Calculations on Cd2Be2S3Te in P3m1 with MACE-MPA-0 (machine-learned potential) yield a minimum optical phonon frequency ω_min at the Γ point (imaginary modes negative) of 23.93 cm^-1.
Calculations on defect chalcopyrite CdIn2Te4 in I-4 (+1.6% uniaxial strain along [001], other dimensions held) with PBEsol yield a minimum optical phonon frequency ω_min at the Γ point (imaginary modes negative) of 45.25 cm^-1.
Calculations on LiMg2 in P-3m1 with PET-OMat-S (machine-learned potential) yield a volume of 21.7 Å3/atom.
With PBE, we obtain for InGa3Al2N6 in Cm a hole eff. mass (directional harmonic avg.) of 0.601 m0.
Calculations on beta-titanium with PBE yield a volume of 17.2 Å3/atom. As measured, it has a volume of 17.68 Å³/atom (298 K, diffraction).
Calculations on VPtTe4 in P2/m (6 GPa) with PBEsol yield a volume of 22.7 Å3/atom.
Calculations on NiBi2HfO6 in R3 with MACE-MPA-0 (machine-learned potential) yield a Voigt–Reuss–Hill shear modulus of 48.98 GPa, an E_Hill of 127.9 GPa, an elastic tensor component C11 of 204.0 GPa, an elastic tensor component C12 of 113.7 GPa, an elastic tensor component C13 of 58.27 GPa and an elastic tensor component C33 of 149.3 GPa.
With PBE, we obtain for Ti2TaNbCo8 in R3m (remark: doubtful: it includes the strain energy of another functional's geometry) a formation energy per atom of -0.20 eV atom⁻¹.
With LDA, we obtain for AlB3P4 in Amm2 a calculated bandgap of 0.15 eV.
Calculations on HfZr2TiO8 in I-42m (+1% uniaxial strain along [110]) with PBEsol yield a volume of 10.8 Å3/atom.
With PBE, we obtain for MnFePd6 in P4/mmm a magnetic moment of 1.11 Bohr magnetons per atom.
Calculations on BaSrTe2O6 in Pm with SevenNet-l3i5+D3(BJ) (machine-learned potential) yield an incompressibility of 47 GPa.